Simulation summary

CeAsO$_4$Br (space group C2/m, #12)
functional: r²SCAN
average volume per atom: 16.9 Å^3/atom

Fr2ZrTe3O12 (space group R-3m)
functional: r²SCAN
average volume per atom: 15.6 Å^3/atom

Mn$_2$CrGeN (space group P$\bar{4}$m2, #115)
functional: r²SCAN
average volume per atom: 12.8 Å^3/atom

Pt$_2$MgLa$_2$ (space group P4/mbm, #127)
functional: r²SCAN
average volume per atom: 24.8 Å^3/atom

Ga$_5$Ni$_2$La$_4$ (space group P2/m, #10)
functional: r²SCAN
average volume per atom: 23.5 Å^3/atom

Cu$_3$RhLa$_2$Sb$_4$ (space group P$\bar{4}$m2, #115)
functional: r²SCAN
average volume per atom: 21.9 Å^3/atom

GaCoLaN (space group P4/nmm, #129)
functional: r²SCAN
average volume per atom: 16.2 Å^3/atom

AcTb$_3$S$_6$ (space group P2$_1$/m, #11)
functional: r2SCAN+rVV10
average volume per atom: 24.6 Å^3/atom

OsMgAcO$_6$ (space group P312, #149)
functional: r²SCAN
average volume per atom: 13.9 Å^3/atom

IrGaSe$_3$ (space group P2$_1$/m, #11)
functional: r2SCAN+rVV10
average volume per atom: 23.0 Å^3/atom

SnErKI$_6$ (space group P312, #149)
functional: r2SCAN+rVV10
average volume per atom: 44.0 Å^3/atom

La5Pt2Ag (space group I4/mcm)
functional: r²SCAN
average volume per atom: 29.3 Å^3/atom

Sc$_4$AsSe$_2$ (space group Cmcm, #63)
functional: r²SCAN
average volume per atom: 21.0 Å^3/atom

Fe$_2$Tl$_3$NaCl$_8$ (space group C2, #5)
functional: r2SCAN+U+rVV10
average volume per atom: 27.7 Å^3/atom

InAu$_2$Sb (space group Amm2, #38)
functional: r²SCAN
average volume per atom: 21.9 Å^3/atom

MoTeSe (space group P63mc)
functional: r2SCAN+rVV10
average volume per atom: 23.0 Å^3/atom

Tl2Cu3RhF12 (space group C2/m)
functional: r2SCAN+U
average volume per atom: 15.8 Å^3/atom

Al$_5$Si (space group P$\bar{6}$2m, #189)
functional: r²SCAN
average volume per atom: 15.6 Å^3/atom

ordered CaMg$_{0.5}$Zn$_{2.5}$ (space group Cmcm, #63)
functional: r²SCAN
average volume per atom: 20.8 Å^3/atom

Np$_2$SrF$_{11}$ (space group Ibam, #72)
functional: r²SCAN
average volume per atom: 18.0 Å^3/atom

CuCeSi (space group P6$_3$/mmc, #194)
functional: r²SCAN
average volume per atom: 20.5 Å^3/atom
experiment: volume = 20.44 Å³/atom (diffraction)

V2Mn2Co2GeSi (space group P-4m2)
functional: r²SCAN
average volume per atom: 11.4 Å^3/atom

Cr$_3$Mn$_3$Co$_2$O$_{16}$ (space group Cm, #8)
functional: r2SCAN+U
average volume per atom: 10.0 Å^3/atom

Pu$_3$CuRb$_2$O$_{12}$ (space group P$\bar{1}$, #2)
functional: r²SCAN
average volume per atom: 17.1 Å^3/atom